With r2SCAN, we obtain for Er1 Fe1 Zn2 in R3m (remark: 4f moments left out) a largest atomic magnetic moment of 2.58 μB, a μ0M of 0.00 T, a magnitude of the spin polarization at the Fermi level of 0.00 % and a min(E_non-FM) − EFM of -7 meV per magnetic atom.

Calculations on I5 V1 Y1 in C2/m with r2SCAN+U+rVV10 (remark: the magnetic order is undecided) yield a largest atomic magnetic moment of 2.69 μB, a μ0M of 0.13 T and a min(E_non-FM) − EFM of 0.0 meV per magnetic atom.

Calculations on Dy1 O12 V8 in Imm2 with r2SCAN+U (remark: 4f moments left out) yield a largest atomic magnetic moment of 1.84 μB, a μ0M of 0.00 T and a min(E_non-FM) − EFM of -58 meV per magnetic atom.

Calculations on Mn2O3 in C2/c with r2SCAN+U yield a largest atomic magnetic moment of 3.35 μB, a μ0M of 0.00 T and a min(E_non-FM) − EFM of -30.1 meV per magnetic atom. In experiments on Mn2O3 (Pbca), the ordered moment is 4.2 μB (for Mn, 2 K, neutron powder diffraction).